DFT results

At the HSE06 hybrid DFT level, orthorhombic AsCsMg<sub>2</sub>NaSb in Imm2 (remark: doubtful: it includes the strain energy of another functional's geometry) shows a formation energy referenced to the P4mm phases of CsNaMg<sub>2</sub>Sb<sub>2</sub> and CsNaMg<sub>2</sub>As<sub>2</sub> of 6.436 meV/atom.

At the WC level, orthorhombic platinum ditelluride in Pnnm shows a density of states within about 0.2 eV of the Fermi energy of 0.662 states/eV per atom.

According to DFT-LDA, orthorhombic RhSiTi in Pnma has an atomic volume of 14 Å³ per atom.

At the RPA@r2SCAN level, tetragonal Ru<sub>2</sub>SiV in P4/mmm shows a formation enthalpy of -0.5 eV atom⁻¹.

At the DFT (PBEsol) level, monoclinic Ca<sub>6</sub>S<sub>5</sub>Se in C2/m (uniaxial strain ∥ [100]: -1%) shows an atomic volume of 23 Å³ per atom.

According to PBE0-1/3, irarsite (IrAsS) in P213 has a calculated lowest direct bandgap of 4.308 eV.

According to DFT (PBEsol), BaSrAuBi in F-43m (remark: doubtful) has a static dielectric constant κ of 39.

According to DFT (PBEsol), rhombohedral ordered ScTe<sub>0.5</sub>S<sub>0.5</sub> in R3m ((11-20) in-plane biaxial strain of +1%) (remark: without LO-TO splitting) has a top zone-centre optical mode of 344 cm^-1.

At the r2SCAN meta-GGA level, orthorhombic AsMgNa<sub>2</sub>SbZn in Pmm2 shows a frequency of the highest optical mode at Γ in the computed cell of 271.4 cm^-1.

According to PET-OMat-S (machine-learned potential), monoclinic GaInLi<sub>2</sub>Se<sub>2</sub>Te<sub>2</sub> in C2 has an arithmetic mean of the Voigt and Reuss shear moduli of 14.05 GPa, a Young's modulus E in the Hill approximation of 36.17 GPa, a polycrystalline Poisson's ratio ν (Hill average) of 0.287, a polycrystalline P-wave velocity of 3.264 km/s, an aggregate shear-wave velocity V<sub>S</sub> of 1.785 km/s and a θ<sub>D</sub> from elastic constants of 193.4 K.

At the DFT (PBEsol) level, monoclinic Cs<sub>2</sub>F<sub>2</sub>H<sub>4</sub>K<sub>3</sub>Na in C2 shows an atomic volume of 23 Å³ per atom.

According to HISS, tetragonal HfIn<sub>2</sub>Sn in I-4m2 has a K<sub>0</sub> of 88 GPa.

At the HSE06 hybrid DFT level, Cd3Mg3S4Te2 in P3m1 shows a calculated band gap E<sub>g</sub> of 1.5 eV.

According to GFN1-xTB (tight binding), tetragonal Ag<sub>3</sub>I<sub>4</sub>Li in I-42m ((001) in-plane biaxial strain of +2%) has a calculated lowest direct bandgap of 2.863 eV.

According to rev-vdW-DF2, cubic LiMgPPt in F-43m has a density of states within about 0.2 eV of the Fermi energy of 0.137 states/eV per atom.

At the MACE-MPA-0 (machine-learned potential) level, Rb4PbP2 in R-3m shows an atomic volume of 45 Å³ per atom.

At the DFT (PBEsol) level, TaWTiRu in F-43m shows a formation enthalpy of -0.1 eV atom⁻¹.

According to DFT (PBEsol), cubic CuRhScZr in F-43m ((001) in-plane biaxial strain of +1.5%) has a density of states within about 0.2 eV of the Fermi energy of 0.756 states/eV per atom, an average v<sub>F</sub> of 3.851 10⁵ m/s, a strain-induced change in total energy of 3.251 meV/atom and an average of the two in-plane principal stresses (tension taken as positive) of 2.094 GPa.

According to DFT-LDA, monoclinic lanthanum indate in P2<sub>1</sub>/m has an atomic volume of 16 Å³ per atom. In experiments on LaInO3 (Pnma), the volume is 13.97 Å³/atom (295 K, diffraction).

According to r2SCAN meta-GGA, orthorhombic BiIn<sub>2</sub>O<sub>6</sub>Sb in Pmn2<sub>1</sub> has a static dielectric constant κ of 28.

At the TM level, orthorhombic Cr<sub>2</sub>MoNb<sub>2</sub>Ta in Cmmm ((010) in-plane biaxial strain of +1.2%) shows a density of states within about 0.2 eV of the Fermi energy of 0.814 states/eV per atom, a strain-induced change in total energy of 4.415 meV/atom and an average of the two in-plane principal stresses (tension taken as positive) of 3.951 GPa.

At the PBEsol+SOC level, triclinic copper selenite in P-1 (at a pressure of 4 GPa) (remark: not the ground state) shows a magnetic moment per atom of 0.2 μ_B/atom. In experiments on CuSeO3 (Pnma) at ambient pressure, the saturation moment per atom is 0.14 μB (powder, magnetometry).

At the rVV10 level, Hf2ZrS2Se4 in C2/m (-2% biaxial strain in the (001) plane) shows a strain-induced change in total energy of 4.941 meV/atom and an average of the two in-plane principal stresses (tension taken as positive) of -1.667 GPa.

According to optB88-vdW, Sc2As in P-62m (remark: doubtful: the average over energy may be far from the value at the Fermi level itself, and can even change the other way) has a density of states within about 0.2 eV of the Fermi energy of 1.267 states/eV per atom.

According to WC, hexagonal AsK<sub>4</sub>Na<sub>2</sub>P in P-6m2 has a calculated lowest direct bandgap of 0.306 eV.

According to DFT-LDA, orthorhombic CNbZr<sub>2</sub> in Cmcm (+3% (010) biaxial strain, out-of-plane dimension fixed) has a density of states within about 0.2 eV of the Fermi energy of 0.981 states/eV per atom.

At the MACE-MPA-0 (machine-learned potential) level, rhombohedral ordered SnSe<sub>0.5</sub>S<sub>1.5</sub> in R-3m shows a formation enthalpy of -0.4 eV atom⁻¹.

According to HSE06 hybrid DFT, δ-hafnium nitride (uniaxial [111] strain of +2.4%, laterally clamped) has a calculated band gap E<sub>g</sub> of 0.0 eV. Experiment gives unstrained HfN (Fm-3m) a band gap of 0 eV (a metal, no gap).

According to DFT (PBEsol), rhombohedral Mo<sub>3</sub>N<sub>2</sub> in R-3c (remark: without LO-TO splitting) has a top zone-centre optical mode of 624 cm^-1.

According to TPSS, Rb3AgF4 in Immm has a calculated band gap E<sub>g</sub> of 2.3 eV.

At the DFT (PBEsol) level, tetragonal MoNi in P4/mmm (fixed MoIr cell) (remark: without LO-TO splitting) shows a top zone-centre optical mode of 152 cm^-1.

At the DFT (PBEsol) level, tetragonal Au<sub>2</sub>SiTe<sub>4</sub>Zn in I-4 (fixed Ag<sub>2</sub>ZnSiTe<sub>4</sub> cell) shows a calculated band gap E<sub>g</sub> of 0.0 eV.